{"compound": "orthorhombic SnHfO4", "space_group": "No. 30", "method": "GGA-PBEsol", "density [g cm⁻³]": 8.332, "average distance from each atom to its closest neighbor [Å]": 2.030, "lattice parameter a [Å]": 5.207, "unit cell dimension b [Å]": 4.860, "cell parameter along the c axis [Å]": 5.689, "mean distance between the tin site and the 5 closest atoms [Å]": 2.068}
{"compound": "MgHg4Se3Te2", "space_group": "R3m", "method": "GGA-PBEsol", "density [g cm⁻³]": 7.132, "average distance from each atom to its closest neighbor [Å]": 2.681, "lattice parameter a [Å]": 4.435, "cell parameter along the c axis [Å]": 54.09, "mean distance between the mercury site and the 4 closest atoms [Å]": 2.726}
{"compound": "cubic sodium trifluoromanganate (NaMnF3)", "space_group": "No. 221", "method": "GGA-PBEsol", "density [g cm⁻³]": 3.216, "average distance from each atom to its closest neighbor [Å]": 2.228, "lattice parameter a [Å]": 4.115, "mean distance between the sodium site and the 12 closest atoms [Å]": 2.910, "experiment": "NaMnF3 (Pnma): density = 3.508 g/cm³ (X-ray density)"}
{"compound": "rhombohedral Pb2InAuLi4", "space_group": "No. 166", "method": "GGA-PBE", "density [g cm⁻³]": 8.023, "average distance from each atom to its closest neighbor [Å]": 2.848, "lattice parameter a [Å]": 4.796, "cell parameter along the c axis [Å]": 23.50, "mean distance between the lead site and the 14 closest atoms [Å]": 3.133}
{"compound": "layered hexagonal aluminium nitride", "method": "GGA-PBEsol", "density [g cm⁻³]": 3.473, "average distance from each atom to its closest neighbor [Å]": 1.907, "lattice parameter a [Å]": 3.303, "cell parameter along the c axis [Å]": 4.150, "minimum nearest-neighbour distance for Al [Å]": 1.907, "experiment": "AlN (2H, P63mc): density = 3.26 g/cm³"}
{"compound": "BaSr2Zr3O9", "space_group": "P-3m1", "method": "GGA-PBEsol", "density [g cm⁻³]": 5.666, "average distance from each atom to its closest neighbor [Å]": 2.232, "lattice parameter a [Å]": 5.866, "cell parameter along the c axis [Å]": 7.182, "mean distance between the zirconium site and the 6 closest atoms [Å]": 2.074}
{"compound": "Zr2CIn MAX phase", "method": "r2SCAN meta-GGA", "density [g cm⁻³]": 6.971, "average distance from each atom to its closest neighbor [Å]": 2.523, "lattice parameter a [Å]": 3.364, "cell parameter along the c axis [Å]": 15.04, "mean distance between the indium site and the 12 closest atoms [Å]": 3.273, "experiment": "density = 7.1 g/cm³, a = 3.34, c = 14.91 Å (MAX phase)"}
{"compound": "trigonal PtSnSe4", "space_group": "No. 164", "method": "PBE+D3(BJ)", "density [g cm⁻³]": 7.730, "average distance from each atom to its closest neighbor [Å]": 2.630, "lattice parameter a [Å]": 3.811, "cell parameter along the c axis [Å]": 10.75, "mean distance between the tin site and the 6 closest atoms [Å]": 2.726}
{"compound": "trigonal MoCr2TaCN3", "space_group": "No. 156", "method": "GGA-PBE", "density [g cm⁻³]": 9.600, "average distance from each atom to its closest neighbor [Å]": 2.084, "lattice parameter a [Å]": 2.809, "cell parameter along the c axis [Å]": 11.01, "mean distance between the chromium site and the 6 closest atoms [Å]": 2.049}
{"compound": "tetragonal Al5Mg2", "space_group": "No. 139", "method": "GGA-PBEsol", "density [g cm⁻³]": 2.458, "average distance from each atom to its closest neighbor [Å]": 2.874, "lattice parameter a [Å]": 2.926, "cell parameter along the c axis [Å]": 28.95, "mean distance between the magnesium site and the 12 closest atoms [Å]": 2.971}
{"compound": "orthorhombic Ti3ScC4", "space_group": "No. 65", "method": "GGA-PBEsol", "density [g cm⁻³]": 4.716, "average distance from each atom to its closest neighbor [Å]": 2.159, "lattice parameter a [Å]": 6.186, "unit cell dimension b [Å]": 8.734, "cell parameter along the c axis [Å]": 3.084, "mean distance between the carbon site and the 6 closest atoms [Å]": 2.184}
{"compound": "simple cubic elemental tin", "method": "GGA-PBE", "density [g cm⁻³]": 6.691, "average distance from each atom to its closest neighbor [Å]": 3.089, "lattice parameter a [Å]": 3.089, "mean distance between the tin site and the 3 closest atoms [Å]": 3.089, "experiment": "Sn (phase not stated): density = 7.3 g/cm³ (293 K, higher of two allotrope values)"}
{"compound": "orthorhombic HgInO", "space_group": "No. 67", "method": "GGA-PBE", "density [g cm⁻³]": 7.715, "average distance from each atom to its closest neighbor [Å]": 2.264, "lattice parameter a [Å]": 6.450, "unit cell dimension b [Å]": 6.815, "cell parameter along the c axis [Å]": 6.490, "mean distance between the mercury site and the 2 closest atoms [Å]": 2.113}
{"compound": "monoclinic ordered SnS0.4Se0.6", "space_group": "No. 12", "method": "GGA-PBEsol", "density [g cm⁻³]": 5.882, "average distance from each atom to its closest neighbor [Å]": 2.904, "lattice parameter a [Å]": 13.76, "unit cell dimension b [Å]": 4.153, "cell parameter along the c axis [Å]": 10.15, "β (conventional cell) [°]": 119.4}
{"compound": "rhombohedral ordered ScIn0.5Al0.5O3", "space_group": "No. 146", "system": "R3-type order, 23% pairs of dissimilar atoms", "method": "DFT-LDA", "density [g cm⁻³]": 5.026, "average distance from each atom to its closest neighbor [Å]": 1.979, "lattice parameter a [Å]": 5.168, "cell parameter along the c axis [Å]": 28.08}
{"compound": "cubic IrZn", "space_group": "No. 221", "method": "GGA-PBEsol", "density [g cm⁻³]": 15.92, "average distance from each atom to its closest neighbor [Å]": 2.594, "lattice parameter a [Å]": 2.995, "mean distance between the iridium site and the 8 closest atoms [Å]": 2.594}
{"compound": "tetragonal NbHfSr2O6", "space_group": "No. 123", "method": "GGA-PBEsol", "density [g cm⁻³]": 6.729, "average distance from each atom to its closest neighbor [Å]": 2.190, "lattice parameter a [Å]": 4.056, "cell parameter along the c axis [Å]": 8.138, "mean distance between the niobium site and the 6 closest atoms [Å]": 2.022}
{"compound": "monoclinic GaAuCl4", "space_group": "No. 12", "method": "PBE+D3(BJ)", "density [g cm⁻³]": 4.806, "average distance from each atom to its closest neighbor [Å]": 2.434, "lattice parameter a [Å]": 11.67, "unit cell dimension b [Å]": 3.559, "cell parameter along the c axis [Å]": 6.955, "β (conventional cell) [°]": 102.3}
{"compound": "monoclinic ordered HfS1.5Se0.5", "space_group": "No. 8", "method": "PBE+D3(BJ)", "density [g cm⁻³]": 6.656, "average distance from each atom to its closest neighbor [Å]": 2.546, "lattice parameter a [Å]": 12.43, "unit cell dimension b [Å]": 3.537, "cell parameter along the c axis [Å]": 6.125, "β (conventional cell) [°]": 99.68}
{"compound": "V6GeSi", "space_group": "Pm-3", "system": "+1.2% uniaxial strain along [001]", "method": "GGA-PBE", "density [g cm⁻³]": 6.352, "average distance from each atom to its closest neighbor [Å]": 2.389, "minimum distance from Si to its nearest neighbors [Å]": 2.626, "longest Si–X distance (X = first-shell neighbor) [Å]": 2.648, "mean strain normal to the load axis [%]": -0.407}
{"compound": "cubic Ga3Y", "space_group": "No. 221", "method": "GGA-PBE", "density [g cm⁻³]": 6.308, "average distance from each atom to its closest neighbor [Å]": 3.027, "lattice parameter a [Å]": 4.281, "mean distance between the gallium site and the 12 closest atoms [Å]": 3.027}
{"compound": "L21 InNi2Ti", "system": "biaxial ε∥ = -0.75%, (001) plane", "method": "r2SCAN meta-GGA", "density [g cm⁻³]": 8.346, "average distance from each atom to its closest neighbor [Å]": 2.626, "minimum distance from In to its nearest neighbors [Å]": 2.626, "longest In–X distance (X = first-shell neighbor) [Å]": 2.626, "strain perpendicular to the (001) plane [%]": 1.087}
{"compound": "InPbTe", "space_group": "R-3m", "method": "rev-vdW-DF2", "density [g cm⁻³]": 6.495, "average distance from each atom to its closest neighbor [Å]": 2.925, "lattice parameter a [Å]": 4.541, "cell parameter along the c axis [Å]": 38.62, "mean distance between the indium site and the 4 closest atoms [Å]": 2.925}
{"compound": "rhombohedral InSb3Se6", "space_group": "No. 160", "method": "PBE+D3(BJ)", "density [g cm⁻³]": 6.110, "average distance from each atom to its closest neighbor [Å]": 2.803, "lattice parameter a [Å]": 4.019, "cell parameter along the c axis [Å]": 55.61, "average distance from the Se site to the atoms in its nearest-neighbour shell [Å]": 2.866}
{"compound": "monoclinic tricobalt tetraselenide", "method": "GGA-PBEsol", "density [g cm⁻³]": 7.635, "average distance from each atom to its closest neighbor [Å]": 2.345, "lattice parameter a [Å]": 11.54, "unit cell dimension b [Å]": 3.518, "cell parameter along the c axis [Å]": 6.051, "β (conventional cell) [°]": 119.3, "experiment": "a = 12.1, b = 3.57, c = 6.18 Å (powder, diffraction, on the paper's own axes); Co3Se4 (bornhardtite, Fd-3m): density = 6.17 g/cm³"}
{"compound": "monoclinic ordered Hf0.25Ti0.75Si0.75Ge0.25", "space_group": "No. 6", "method": "GGA-PBEsol", "density [g cm⁻³]": 6.445, "average distance from each atom to its closest neighbor [Å]": 2.519, "lattice parameter a [Å]": 5.067, "unit cell dimension b [Å]": 3.684, "cell parameter along the c axis [Å]": 6.612, "β (conventional cell) [°]": 90.53}
{"compound": "rhombohedral AlAgGe2O6", "space_group": "No. 148", "method": "GGA-PBEsol", "density [g cm⁻³]": 5.010, "average distance from each atom to its closest neighbor [Å]": 1.964, "lattice parameter a [Å]": 4.952, "cell parameter along the c axis [Å]": 17.61, "mean distance between the aluminum site and the 6 closest atoms [Å]": 1.933}
{"compound": "HfTi2VSe8", "space_group": "P2", "method": "GGA-PBE", "density [g cm⁻³]": 5.377, "average distance from each atom to its closest neighbor [Å]": 2.451, "lattice parameter a [Å]": 6.571, "unit cell dimension b [Å]": 7.375, "cell parameter along the c axis [Å]": 6.625, "β (conventional cell) [°]": 113.0}
{"compound": "clausthalite (lead monoselenide)", "system": "relaxed from the rocksalt structure", "method": "r²SCAN+rVV10", "density [g cm⁻³]": 8.210, "average distance from each atom to its closest neighbor [Å]": 3.070, "lattice parameter a [Å]": 6.140, "minimum nearest-neighbour distance for Pb [Å]": 3.070, "experiment": "density = 8.15 g/cm³ (cubic), a = 6.127 Å (rock salt, 300 K, neutron powder diffraction)"}
{"compound": "tetragonal Zr2Ag", "space_group": "No. 139", "method": "DFT-LDA", "density [g cm⁻³]": 8.029, "average distance from each atom to its closest neighbor [Å]": 2.959, "lattice parameter a [Å]": 3.179, "cell parameter along the c axis [Å]": 11.88, "mean distance between the silver site and the 8 closest atoms [Å]": 2.959, "experiment": "a = 3.253 Å (C11b)"}
{"compound": "rhombohedral ordered Sn0.5Si0.5O2", "space_group": "No. 166", "method": "GGA-PBE", "density [g cm⁻³]": 2.558, "average distance from each atom to its closest neighbor [Å]": 1.696, "lattice parameter a [Å]": 5.786, "cell parameter along the c axis [Å]": 28.33, "mean distance between the tin site and the 4 closest atoms [Å]": 1.922}
{"compound": "TiWN2", "space_group": "P-6m2", "method": "GGA-PBE", "density [g cm⁻³]": 10.75, "average distance from each atom to its closest neighbor [Å]": 2.159, "lattice parameter a [Å]": 2.870, "cell parameter along the c axis [Å]": 5.623, "mean distance between the titanium site and the 6 closest atoms [Å]": 2.201}